LaCo2AsN (Cmcm): calculated and measured properties

Band gap
- calculated, HSEsol: 0.00 eV
- calculated, optPBE-vdW: 0.00 eV
- calculated, r²SCAN+rVV10: 0.00 eV
- calculated, PBEsol+DMFT: 0.00 eV
- calculated, WC: 0.00 eV
- calculated, PBEsol: 0.00 eV
- calculated, r2SCAN: 0.00 eV
- calculated, HSE06: 0.00 eV
- experiment: 0 eV (metallic, no gap)